tetragonal Fe2As (P4/nmm): calculated and measured properties

Band gap: calculated: r²SCAN+rVV10 0.00 eV; OFR2 0.00 eV; DFT (LDA) 0.00 eV; DFT-PBE 0.00 eV | expt.: 0 eV (metallic, no gap)
Lattice constant a: calculated: DFT-PBE 3.67 Å | expt.: 3.63 Å (Cu2Sb type); 3.627 Å (Cu2Sb type); 3.628 Å (295 K, powder X-ray diffraction); 3.634 Å (Cu2Sb type)
Volume: calculated: OFR2 13.03 Å³/atom; DFT (r2SCAN) 13.02 Å³/atom; PET-OMat-S (machine-learned potential) 13.37 Å³/atom; MACE-MPA-0 (machine-learned potential) 12.98 Å³/atom; DFT-PBE 12.98 Å³/atom | expt.: 13.10 Å³/atom (diffraction)